DFT results

HSE06 hybrid DFT predicts that As substituting for O (3-fold site) in orthorhombic LaInO3 in Pnma (1 in 24) (remark: doubtful) has a calculated widest gap near the Fermi level of 1.369 eV. HSEsol predicts that a neutral Y vacancy defect (site 1 of 2) in YScN$_{2}$ in Pmmm (supercell size: 24 atoms) (remark: doubtful: the moment doesn't fit the electron count, so bands are partly filled on this k-mesh) has a calculated widest gap near the Fermi level of 0.594 eV, a calculated gap between filled and empty levels of 0.000 eV, a net spin moment of the cell of 2.494 μB and a largest spin moment on one atom of 0.308 μB. HSE06 hybrid DFT gives SrSnTeO$_{6}$ in P312 a calculated widest gap near the Fermi level of 4.566 eV and a calculated gap between filled and empty levels of 4.566 eV. HSE06 hybrid DFT gives a Sb substitutional on Ti in Ag$_{3}$TiF$_{7}$ in R3m (site fraction 1/4) a calculated widest gap near the Fermi level of 2.480 eV and a calculated gap between filled and empty levels of 0.000 eV. HSE06 hybrid DFT gives a Si substitutional on Ti in rhombohedral BTO in R3m (with 11.1% silicon) a calculated widest gap near the Fermi level of 4.097 eV and a calculated gap between filled and empty levels of 4.097 eV. Experimentally, undoped BaTiO3 (tetragonal, P4mm) has a band gap of 3.3 eV. HSEsol gives a neutral Se vacancy (site 6 of 6) in Cd5Zn3Se6Te2 in R3m (48-atom cell) a calculated widest gap near the Fermi level of 0.489 eV and a calculated gap between filled and empty levels of 0.489 eV. HSE06 hybrid DFT gives Ag2InGaO4 in P-3m1 a calculated widest gap near the Fermi level of 1.781 eV and a calculated gap between filled and empty levels of 1.781 eV. HSE06 hybrid DFT gives a Rb substitutional on K (site 2 of 2) in K$_{2}$LaYO$_{4}$ in P2/m (site fraction 1/8) a calculated widest gap near the Fermi level of 5.022 eV and a calculated gap between filled and empty levels of 5.022 eV. HSE06 hybrid DFT predicts that Sr$_{3}$Sn$_{2}$O$_{7}$ in Cmcm has a calculated widest gap near the Fermi level of 4.091 eV and a calculated gap between filled and empty levels of 4.091 eV. HSE06 hybrid DFT predicts that Mg substituting for Sc in CsScS2 in R-3m (1 in 7) has a calculated widest gap near the Fermi level of 2.694 eV and a calculated gap between filled and empty levels of 0.000 eV. rVV10 predicts that Ge$_{3}$Bi$_{10}$Se$_{2}$Te$_{21}$ in P3 (pair in the close arrangement) has a calculated widest gap near the Fermi level of 0.214 eV and a calculated gap between filled and empty levels of 0.214 eV. GW (G0W0@r2SCAN) predicts that a P substitutional on N (site 2 of 7) in YSc$_{5}$AlN$_{7}$ in Cm (site fraction 1/14) has a calculated widest gap near the Fermi level of 1.110 eV and a calculated gap between filled and empty levels of 1.110 eV. r2SCAN+D3(BJ)-ATM gives SrInGeH in P3m1 a calculated widest gap near the Fermi level of 0.808 eV and a calculated gap between filled and empty levels of 0.808 eV. mBJ gives a S substitutional on O (site 3 of 3) in Ta$_{3}$O$_{7}$F in Cmmm (with 14.3% sulfur) a calculated widest gap near the Fermi level of 2.802 eV and a calculated gap between filled and empty levels of 2.802 eV. HISS predicts that antiperovskite Sr$_{3}$NBi has a calculated widest gap near the Fermi level of 1.255 eV and a calculated gap between filled and empty levels of 1.255 eV. Experimentally, it has an optical gap of 0.89 eV (at an unstated temperature, by diffuse reflectance, on a powder). DFT (PBEsol) gives a Cr substitutional on Ta in baddeleyite-type TaNO (site fraction 1/8) (remark: doubtful) a calculated widest gap near the Fermi level of 0.632 eV. When undoped TaNO (P21/c) is measured, the band gap is 2.4 eV (powder, metal-loaded photocatalyst). HSE06 hybrid DFT predicts that a neutral Ga vacancy defect in CrGaB$_{2}$O$_{6}$ in R$\bar{3}$ (supercell size: 40 atoms) (remark: doubtful) has a calculated widest gap near the Fermi level of 2.006 eV. HSE06 hybrid DFT gives a neutral Te vacancy (site 5 of 7) in MgCd3Hg3Te7 in Cm (42-atom cell) a calculated widest gap near the Fermi level of 0.723 eV and a calculated gap between filled and empty levels of 0.723 eV. rev-vdW-DF2 predicts that Cu$_{2}$HgO$_{4}$ in I4$_{1}$/amd has a calculated widest gap near the Fermi level of 0.438 eV and a calculated gap between filled and empty levels of 0.438 eV. HSE06 hybrid DFT gives ordered Ga$_{0.25}$Al$_{0.75}$P in Pmm2 (-0.75% biaxial strain in the (100) plane ({110} of the parent cubic lattice)) a calculated widest gap near the Fermi level of 2.195 eV and a calculated gap between filled and empty levels of 2.195 eV. RS-DDH gives V substituting for Cd in wurtzite CdTe in P63mc (1 in 18) (remark: doubtful) a calculated widest gap near the Fermi level of 0.936 eV and a calculated gap between filled and empty levels of 0.936 eV. Experiment gives CdTe (P63mc) a band gap of 1.47 eV (film, UV-Vis absorption). BEEF-vdW gives Mg$_{2}$BiVO$_{6}$ in Cmcm a calculated widest gap near the Fermi level of 3.358 eV and a calculated gap between filled and empty levels of 3.358 eV. HSE06 hybrid DFT predicts that MgV$_{2}$HfO$_{6}$ in R3 (remark: doubtful) has a calculated widest gap near the Fermi level of 2.313 eV. WC predicts that Mg substituting for Ti in ilmenite-type ZnTiO3 in R-3 (1 in 8) has a calculated widest gap near the Fermi level of 3.017 eV and a calculated gap between filled and empty levels of 0.000 eV. Measurements on undoped ZnTiO3 (R-3) find a band gap of 3.1 eV. HSE06 hybrid DFT gives MgCd$_{4}$S$_{2}$Se$_{3}$ in Cm a calculated widest gap near the Fermi level of 1.794 eV and a calculated gap between filled and empty levels of 1.794 eV. PBE0 gives Cd$_{3}$Hg$_{2}$Se$_{4}$Te in P1 a calculated widest gap near the Fermi level of 1.214 eV and a calculated gap between filled and empty levels of 1.214 eV. HSE06 hybrid DFT gives a Sb substitutional on P (next to 1 B) in Al$_{2}$BP$_{2}$As in P3m1 (site fraction 1/18) a calculated widest gap near the Fermi level of 1.806 eV and a calculated gap between filled and empty levels of 1.806 eV. DD-PBE0 gives an Al substitutional on In (site 1 of 2) in In$_{2}$SnS$_{5}$ in P1 (site fraction 1/8) a calculated widest gap near the Fermi level of 3.055 eV and a calculated gap between filled and empty levels of 3.055 eV. HISS gives neutral Pt on the Sn site (site 2 of 2) in Sn$_{4}$PtS$_{10}$ in P$\bar{3}$m1 (supercell size: 45 atoms) a calculated widest gap near the Fermi level of 1.951 eV and a calculated gap between filled and empty levels of 1.951 eV. HSE06 hybrid DFT predicts that Ba$_{4}$SbTe$_{2}$Br in I4/mmm has a calculated widest gap near the Fermi level of 1.267 eV and a calculated gap between filled and empty levels of 1.267 eV. HSE06 hybrid DFT predicts that Rb$_{2}$AgBr$_{3}$ in Pnma has a calculated widest gap near the Fermi level of 3.970 eV and a calculated gap between filled and empty levels of 3.970 eV. DFT (PBEsol) predicts that an Ag substitutional on Si (site 1 of 2) in 4H-silicon carbide in P6$_{3}$mc (with 6.25% silver) (remark: doubtful) has a calculated widest gap near the Fermi level of 0.750 eV. In experiments on undoped SiC (4H, P63mc), the band gap is 3.26 eV (indirect).